compound, space group, system, functional, remark, result, measured
Ta4WRu, P4/mmm, -, rMS-RPBEl, -, density of states within about 0.4 eV of the Fermi level 0.556 states/eV per atom, -
Al2NbTi, "P4/mmm, tetragonal", -, DFT (PBEsol), without LO-TO splitting, top optical phonon 328 cm⁻¹, -
MoO4Sn, "P2_13, cubic", (001) in-plane biaxial strain of -1.5%, DFT (PBEsol), without LO-TO splitting, top optical phonon 915 cm⁻¹, "MoO4Sn (P213): highest zone-centre phonon = 911 cm⁻¹ (nanostructure, Raman)"
FSY, "Pnma, orthorhombic", (001) in-plane biaxial strain of -2%, HSE06+BSE, -, binding energy of the lowest direct exciton 0.726 eV; energy of the lowest bright exciton 3.767 eV; refractive index at 589 nm with excitons 2.349, -
CoMn2Sn, "F-43m, cubic", uniaxial strain ∥ [111]: -2.4%, DFT (r2SCAN), -, lattice constant a 6.180 Å; density 8.098 g/cm³; mean distance to the nearest neighbour 2.602 Å; shortest distance from Sn to its first shell of neighbours 2.630 Å; longest distance from Sn to its first shell of neighbours 2.691 Å; mean transverse strain 0.598 %, "unstrained CoMn2Sn (F-43m): a = 6.059 Å (polycrystal, powder XRD)"
SSe3SnZr, "P3m1, trigonal", at 2 gigapascals, r²SCAN+D3(BJ), -, volume 23.8 Å³ per atom, -
Pd5RuSi4Ta2, "I4/mmm, tetragonal", -, DFT (PBEsol), -, energy of formation -0.39 eV per atom, -
Ru2Si2Zr, "I4/mmm, tetragonal", in the ZrNi2Si2 lattice, DFT (r2SCAN), -, "density of states within about 0.2 eV of the Fermi level 0.605 states/eV per atom; Drude plasma energy (mean over directions) 6.140 eV; Drude plasma energy (in the basal plane) 5.612 eV; Drude plasma energy (along c) 7.079 eV; resistivity times mean free path, ρλ (mean over directions) 7.887 10⁻¹⁶ Ω m²; resistivity times mean free path, ρλ (in the basal plane) 8.728 10⁻¹⁶ Ω m²", -
Ag2PbTe4Zn, "I-42m, tetragonal", at 2 gigapascals, TM, -, calculated band gap 0.00 eV, -
CdCsCuS2, "Cmme, orthorhombic", -, DFT (LDA), -, energy of formation -0.84 eV per atom, -
CoMnSnTi, "F-43m, cubic", (001) in-plane biaxial strain of -1.5%, DFT (LDA), -, "density of states within about 0.2 eV of the Fermi level 0.296 states/eV per atom; mean Fermi velocity 1.700 10⁵ m/s; energy relative to the unstrained cell 7.759 meV/atom; mean in-plane stress, positive in tension -5.884 GPa", -
CoMgSb, "F-43m, cubic", -, DFT (PBEsol), without LO-TO splitting, top optical phonon 267 cm⁻¹, -